With HSE06 hybrid DFT, we obtain for Al$_{4}$Mo [I4/m] a N(E) within ~0.2 eV of E$_{F}$ of 0.375 states/eV per atom.

Calculations on AuNb$_{2}$ [P4/nmm] with DFT-LDA yield a N(E) within ~0.2 eV of E$_{F}$ of 0.835 states/eV per atom.

In the lab, unstrained MnCu4In (P63mc) shows an ordered moment of 4.5 μB (for Mn, at 22 K, by neutron diffraction). With r2SCAN meta-GGA, we obtain for MnCu4In [F-43m] (+2% uniaxial strain along [110]) a N(E) within ~0.2 eV of E$_{F}$ of 0.323 states/eV per atom, an electron spin polarization in an energy window around E$_{F}$ of 23.98 %, a highest spin moment of any atom of 4.302 Bohr magnetons, an E(ε) − E(0) of 2.187 meV/atom and a tension-positive uniaxial stress of 2.647 GPa.

With r2SCAN meta-GGA, we obtain for ordered Hf$_{0.5}$Ti$_{1.5}$Ge [I4mm] a N(E) within ~0.2 eV of E$_{F}$ of 0.908 states/eV per atom.

Calculations on La2Ag3AuSi4 [C222] (at 4.5 GPa) with r2SCAN meta-GGA yield a N(E) within ~0.2 eV of E$_{F}$ of 0.230 states/eV per atom.

With r2SCAN+D4, we obtain for CdZnCuMgSe$_{4}$ [I$\bar{4}$] a N(E) within ~0.2 eV of E$_{F}$ of 0.679 states/eV per atom.

Calculations on PtTaSe$_{3}$Te [Cm] (-1.2% biaxial strain in the (100) plane) with HSE06+D3(BJ) yield a N(E) within ~0.2 eV of E$_{F}$ of 0.399 states/eV per atom, an E(ε) − E(0) of 3.077 meV/atom and a half-trace of the in-plane stress tensor (compression negative) of -1.870 GPa.

Calculations on TaTiGe [P4/nmm] with HSE06 hybrid DFT yield a N(E) within ~0.2 eV of E$_{F}$ of 0.373 states/eV per atom.

Calculations on CoRhReSi [F$\bar{4}$3m] (on the lattice of MnRhCoSi) with r2SCAN+rVV10 yield a N(E) within ~0.2 eV of E$_{F}$ of 0.829 states/eV per atom, a mean magnitude of the group velocity on the Fermi surface of 2.836 10⁵ m/s, an electron spin polarization in an energy window around E$_{F}$ of -31.99 % and a highest spin moment of any atom of 1.793 Bohr magnetons.

With SCAN, we obtain for YTa2Ge2 [I4/mmm] a N(E) within ~0.2 eV of E$_{F}$ of 0.259 states/eV per atom.

Calculations on AlIn$_{3}$N$_{3}$Sb [R3m] with HSE06 hybrid DFT yield a N(E) within ~0.2 eV of E$_{F}$ of 0.123 states/eV per atom.

Calculations on Mg$_{3}$CuNi$_{2}$ [P$\bar{3}$m1] with SCAN yield a N(E) within ~0.2 eV of E$_{F}$ of 0.476 states/eV per atom.

Calculations on AuNiRh$_{4}$ [P4/mmm] with r2SCAN-L yield a N(E) within ~0.2 eV of E$_{F}$ of 1.679 states/eV per atom.

With SCAN, we obtain for Ga$_{2}$NAs [R3m] (at 3 GPa) a N(E) within ~0.2 eV of E$_{F}$ of 0.110 states/eV per atom.

Calculations on ordered Ti$_{0.5}$Zr$_{0.5}$Zn [Fm$\bar{3}$m] with DFT-LDA yield a N(E) within ~0.2 eV of E$_{F}$ of 0.376 states/eV per atom.

Calculations on GaHfCo$_{2}$ [P4/mmm] (+1.5% biaxial strain in the (001) plane) with DFT (PBEsol) yield a N(E) within ~0.2 eV of E$_{F}$ of 0.916 states/eV per atom, a mean magnitude of the group velocity on the Fermi surface of 2.381 10⁵ m/s and a half-trace of the in-plane stress tensor (compression negative) of 2.200 GPa.

Calculations on ScCaTeSe [R3m] with TPSS yield a N(E) within ~0.2 eV of E$_{F}$ of 0.528 states/eV per atom and a mean magnitude of the group velocity on the Fermi surface of 4.193 10⁵ m/s.

Calculations on BaPt2As [I-42d] (-3% uniaxial strain along [110]) with DFT-LDA (remark: doubtful) yield a N(E) within ~0.2 eV of E$_{F}$ of 0.273 states/eV per atom.

Calculations on AlAu$_{2}$Zr [Fm$\bar{3}$m] with DFT (PBEsol) yield a N(E) within ~0.2 eV of E$_{F}$ of 0.345 states/eV per atom, a mean magnitude of the group velocity on the Fermi surface of 6.982 10⁵ m/s, a shear modulus (VRH average) of 21.99 GPa, a polycrystalline Young's modulus (Hill) of 62.95 GPa, an elastic stiffness coefficient c$_{11}$ of 165.8 GPa and an elastic stiffness coefficient c$_{12}$ of 145.9 GPa.

With v2-sregTM, we obtain for GaHgSSe [R3m] a N(E) within ~0.2 eV of E$_{F}$ of 0.578 states/eV per atom.

With HSE06 hybrid DFT, we obtain for Mo$_{2}$VNb [Imm2] a N(E) within ~0.2 eV of E$_{F}$ of 0.543 states/eV per atom and a mean magnitude of the group velocity on the Fermi surface of 6.207 10⁵ m/s.

With BEEF-vdW, we obtain for TiMo2Si6 [C222] a N(E) within ~0.2 eV of E$_{F}$ of 0.380 states/eV per atom.

Calculations on PtNbS$_{2}$Se$_{2}$ [P$\bar{3}$m1] with optB88-vdW yield a N(E) within ~0.2 eV of E$_{F}$ of 0.510 states/eV per atom, a shear modulus (VRH average) of 23.51 GPa, a polycrystalline Young's modulus (Hill) of 59.41 GPa, an elastic stiffness coefficient c$_{11}$ of 130.0 GPa, an elastic stiffness coefficient c$_{12}$ of 38.45 GPa and an elastic stiffness coefficient c$_{13}$ of 19.81 GPa.

With OFR2, we obtain for GaAl$_{5}$ [Cmmm] a N(E) within ~0.2 eV of E$_{F}$ of 0.406 states/eV per atom.

With WC, we obtain for YAl$_{3}$ [Pm$\bar{3}$m] (on the lattice of Mg3Y) a N(E) within ~0.2 eV of E$_{F}$ of 0.553 states/eV per atom.

Calculations on Al$_{2}$InIr$_{3}$ [P4/mmm] with r2SCAN+rVV10 yield a N(E) within ~0.2 eV of E$_{F}$ of 0.271 states/eV per atom.

Calculations on iridium oxide [P4$_{2}$/mnm] (+2% uniaxial strain along [110]) with DFT-LDA yield a N(E) within ~0.2 eV of E$_{F}$ of 0.480 states/eV per atom, an E(ε) − E(0) of 5.892 meV/atom and a tension-positive uniaxial stress of 9.214 GPa.

Calculations on PtLaAs [I4$_{1}$md] (+3% biaxial strain in the (110) plane) with HSE06 hybrid DFT yield a N(E) within ~0.2 eV of E$_{F}$ of 0.325 states/eV per atom, an E(ε) − E(0) of 21.99 meV/atom and a half-trace of the in-plane stress tensor (compression negative) of 4.930 GPa.

Calculations on Ti2NbMoN2 [Imm2] (on the lattice of Ti2VMoN2) with DFT-LDA yield a N(E) within ~0.2 eV of E$_{F}$ of 0.538 states/eV per atom.

With DFT (PBEsol), we obtain for ScGeSb [P4/nmm] a N(E) within ~0.2 eV of E$_{F}$ of 0.638 states/eV per atom, a shear modulus (VRH average) of 57.71 GPa, a polycrystalline Young's modulus (Hill) of 140.6 GPa, an elastic stiffness coefficient c$_{11}$ of 149.9 GPa, an elastic stiffness coefficient c$_{12}$ of 49.90 GPa and an elastic stiffness coefficient c$_{13}$ of 52.03 GPa.

With DFT (PBEsol), we obtain for HgPdYGe$_{2}$ [I$\bar{4}$m2] (on the lattice of YPdZnGe2) a N(E) within ~0.2 eV of E$_{F}$ of 0.206 states/eV per atom.

Calculations on ZnAu$_{2}$MgBa [I$\bar{4}$m2] with r2SCAN meta-GGA yield a N(E) within ~0.2 eV of E$_{F}$ of 0.401 states/eV per atom, a free-carrier plasma energy averaged over all directions of 4.627 eV, a basal-plane Drude plasma energy ħω_p of 4.986 eV, a ħω_p,c of 3.807 eV, an orientationally averaged ρλ figure of merit of 17.32 10⁻¹⁶ Ω m² and a ρλ perpendicular to the c-axis of 14.65 10⁻¹⁶ Ω m².